Computed values

With PET-OMAD-S (machine-learned potential), we obtain for Ga4AlP2As3 in Cm an average volume per atom of 21.7 Å3/atom.

With DFT-PBEsol, we obtain for NbWSi4 in P-1 an average volume per atom of 13.9 Å3/atom.

Calculations on Pd2HgTe3 in P-3m1 with DFT-PBEsol yield an average volume per atom of 23.9 Å3/atom.

Calculations on tetragonal WSi2 in I4/mmm with PET-OMAD-S (machine-learned potential) yield an average volume per atom of 13.4 Å3/atom. When it is measured, the volume is 13.48 Å³/atom (diffraction).

With SevenNet-l3i5 (machine-learned potential), we obtain for SbPO5 in C2/c an average volume per atom of 12.9 Å3/atom. In experiments on SbPO5 (C2/c), the volume is 12.35 Å³/atom (diffraction).

Calculations on GeFe2O4 in Fd-3m with MACE-MPA-0 (machine-learned potential) yield an average volume per atom of 11.3 Å3/atom. Experimentally, GeFe2O4 (Fd-3m) has a volume of 10.63 Å³/atom (diffraction).

With DFT-PBEsol, we obtain for Co2PtNiSi4 in Pm an average volume per atom of 12.4 Å3/atom.

Calculations on SnGeO4 in P21/c with revPBE yield an average volume per atom of 11.6 Å3/atom.

Calculations on cubic indium phosphide in F-43m with DFT-PBEsol yield an average volume per atom of 25.3 Å3/atom. As measured, it has a volume of 25.03 Å³/atom (diffraction).

With MACE-MPA-0 (machine-learned potential), we obtain for Ge2ScBi3Se4Te4 in Pmm2 an average volume per atom of 30.8 Å3/atom.

Calculations on Heusler MnNi2Sb in Fm-3m with DFT-PBEsol yield an average volume per atom of 13.3 Å3/atom. Experimentally, it has a volume of 13.50 Å³/atom (diffraction).

With DFT-PBEsol, we obtain for TiVSi2 in Pmm2 an average volume per atom of 13.7 Å3/atom.

With EAM (force field), we obtain for CoNiPd2 in Pmm2 an average volume per atom of 13.1 Å3/atom.

Calculations on CoIr3 in Imm2 with DFT-PBE yield an average volume per atom of 13.9 Å3/atom.

Calculations on AuCuSb2 in P-3m1 with PET-OMAD-S (machine-learned potential) yield an average volume per atom of 20.9 Å3/atom.

With DFT (LDA), we obtain for InGaBAl3N6 in Cm an average volume per atom of 10.3 Å3/atom.